Computed values

r2SCAN+U+rVV10 gives Cs2La2Ti3O10 [I4/mmm] a volume of 14.3 Å3/atom.
HSE06, as a correction to r2SCAN gives the (100) facet of NdTbGaAlO6 [P2_1] (against: GaN) (remark: a learned potential puts a cut that couldn't be used 0.15 J/m² lower; 4f levels left out) an ionization potential from the HSE06 hybrid functional of 7.26 eV and a HSE06 electron affinity of 0.43 eV.
DFT (r2SCAN) predicts that the (101) surface of ScMnCo [Imma] has a surface energy of 2.02 J/m^2.
DFT (r2SCAN) predicts that Be2AsBr [I-42d] has a modulus of rigidity (G) of 26 GPa and an E-modulus of 66 GPa.
band alignment in G0W0 (on r2SCAN's bands) gives the (110) facet of Rb2HfSI4 [P4/mmm] (against: water) (remark: from the mean of two faces 0.8 eV apart; about 1.2 eV less on a face of like energy; a learned potential puts a cut that couldn't be used 0.06 J/m² lower) an E(O2/H2O) − E_VBM (G0W0, pH 7) of 1.93 eV.
optB88-vdW predicts that Bi2Te3 [P-3c1] has a volume of 37.4 Å3/atom. Experimentally, Bi2Te3 (R-3m) has a volume of 33.87 Å³/atom (diffraction).
DFT (r2SCAN) predicts that a neutral N vacancy in CaZr20Nb6N27 [Fm-3m] has a vacancy-induced change in total magnetic moment of 0.00 Bohr magnetons.
hybrid DFT (HSE06) predicts that SrGe3SiO9 [P3] has a calculated Eg (with SOC) of 5.33 eV and an energy relative to the most stable decomposition products of 13 meV atom⁻¹.
DFT (r2SCAN) gives the (0001) facet of Re3Ir [P6_3/mmc] (slab: large) an energy of adsorption of H2O (r²SCAN meta-GGA) of -0.67 eV, an energy of adsorption of NH3 (r²SCAN meta-GGA) of -1.16 eV and an E_ads(H2O) − E_ads(NH3) (r2SCAN) of 0.49 eV.
r2SCAN+rVV10 predicts that CdIn2O2Br4 [P2_1/c] has a calculated electronic band gap of 2.92 eV.
hybrid DFT (HSE06) gives K2TaNbO6 [R3] a magnetic moment of 0.00 μB/atom.
DFT (r2SCAN) predicts that the (11-20) surface of AlRhO3 [R3c] has a VBM depth below vacuum of 5.73 eV.
DFT (r2SCAN) gives corundum-type Ti2O3 [R-3c] a ρ_calc of 4.63 g/cm3, an energy relative to the most stable decomposition products of -21 meV atom⁻¹ and a cohesive energy of 6.74 eV per atom. Experimentally, it has a density of 4.578 g/cm³ (α-Al2O3 type, 300 K, X-ray density) and a cohesive energy of 6.641 eV per atom (heats of formation).
DFT (r2SCAN) predicts that the (114) facet of Mg3In4Ga [I4/mmm] has a surface energy of 0.46 J/m^2.
G₀W₀@r2SCAN predicts that AuSeO3 [P-1] has a calculated G0W0 band gap of 2.77 eV.
DFT (r2SCAN) gives the (001) facet of ScTa2WC4 [P4/mmm] a surface energy of 1.35 J/m^2.
DFT (r2SCAN) predicts that the (211) facet of Ta2FeCo3Al2 [Pn-3m] has a surface energy of 2.99 J/m^2.
r2SCAN+D4 gives LiSbS2 [C2/m] a volume of 22.0 Å3/atom.
r2SCAN+U predicts that the (110) facet of alpha-Cu2As2O7 has a VBM depth below vacuum of 7.64 eV.
DFT (r2SCAN) gives Zr3Mn2Ge3 [Cmcm] a largest atomic magnetic moment of 3.33 Bohr magnetons, a magnetization of 0.00 T, an unsigned degree of spin polarisation at EF of 0.00 % and a min(E_non-FM) − EFM of -60 meV per magnetic atom.
r2SCAN+rVV10 predicts that LiMoTe2Cl [R3m] has a magnetic moment of 0.00 μB/atom.
DFT (r2SCAN) predicts that Cr3C2 [Fddd] has an E_form of 0.06 eV per atom. Measurements on Cr3C2 (orthorhombic, Pnma) find a formation enthalpy of -87.8 kJ/mol (298 K).
DFT (r2SCAN) predicts that the (1-20) facet of KAlAs2S5 [P1] has a surface energy of 0.36 J/m^2.
the Hubbard-I limit (on PBEsol, with multiplets scaled to measurement) predicts that EuMn2AsN [Cmcm] has a valence of the f ion in the Hubbard-I limit of 2.
DFT (r2SCAN) predicts that Zr2TiSi [P4_2/n] has a largest atomic magnetic moment of 0.89 Bohr magnetons, a magnetization of 0.00 T, an unsigned degree of spin polarisation at EF of 0.00 % and a min(E_non-FM) − EFM of -35.1 meV per magnetic atom.
DFT (r2SCAN) gives 2H-BaNiO3 a ⟨γ⟩_Wulff of 0.90 J/m^2, a fraction of the Wulff shape covered by the predominant {hkl} family of 70 %, an equilibrium morphology flatness of 1, an elongation of the equilibrium crystal habit of 2.52, a Wadell sphericity of the Wulff polyhedron of 0.85 and an energy of formation of a 5 nm nanocrystal of -1.853 eV per atom.
DFT (r2SCAN) predicts that Na2Th8(CN2)5N8 [I4/mmm] has a ρ_calc of 6.80 g/cm3, an energy relative to the most stable decomposition products of 146 meV atom⁻¹ and a cohesive energy of 6.45 eV per atom.
hybrid DFT (HSE06) predicts that ZrAl4C4 [P-3m1] has a calculated electronic band gap of 0.36 eV.
DFT (r2SCAN) gives Ba2Ta7O9S [P4mm] a volume of 14.6 Å3/atom.
DFT (r2SCAN) predicts that KBa7Sr7Cm(O2)16 [P1] has a modulus of rigidity (G) of 33 GPa and an E-modulus of 87 GPa.
r2SCANh gives ZnGeN2 [P-4m2] a calculated lowest direct bandgap of 2.35 eV, a calculated Eg (with SOC) of 2.34 eV, a ρ_calc of 6.16 g/cm3 and an energy relative to the most stable decomposition products of 53 meV atom⁻¹. When ZnGeN2 (Pna21) is measured, the band gap is 3.42 eV (powder). When ZnGeN2 (orthorhombic, Pna21) is measured, the band gap is 3.3 eV.
r2SCAN+rVV10 predicts that the (10-14) facet of La3AsSe3 [R3c] has a surface energy of 0.99 J/m^2.